{"compound": "In2SbAs", "space_group": "P-4m2", "method": "DFT-PBEsol", "atomic volume [Å³/atom]": 31.4}
{"compound": "BaSnZr2O6", "space_group": "P4/mmm", "method": "DFT-PBEsol", "atomic volume [Å³/atom]": 14.4}
{"compound": "Pd2CuSn", "space_group": "P2_1/m", "method": "DFT-PBEsol", "calculated bandgap energy [eV]": 0.00}
{"compound": "GeF2 (germanium(II) fluoride)", "space_group": "P2_12_12_1", "method": "rev-vdW-DF2", "ΔE relative to Pnma [meV atom⁻¹]": -12.87}
{"compound": "HfSSe", "system": "nanosheet", "method": "DFT-HSE06", "conduction band minimum below the vacuum level [eV]": 4.83}
{"compound": "face-centered cubic elemental tantalum", "method": "DFT-PBEsol", "atomic volume [Å³/atom]": 18.2, "experiment": "Ta (P-421m): volume 18.41 Å³/atom (diffraction)"}
{"compound": "ZrWMo2S8", "space_group": "Pmm2", "method": "GFN1-xTB (tight binding)", "remark": "doubtful: it relaxed to a cell whose proportions differ from the given one's by over 8%", "softest optical mode frequency at q = 0 (negative if unstable) [cm⁻¹]": 22.64}
{"compound": "TiMoS4", "space_group": "P-6m2", "method": "optB88-vdW", "remark": "doubtful: it includes the strain energy of another functional's geometry", "formation energy from the elements [eV per atom]": -1.19}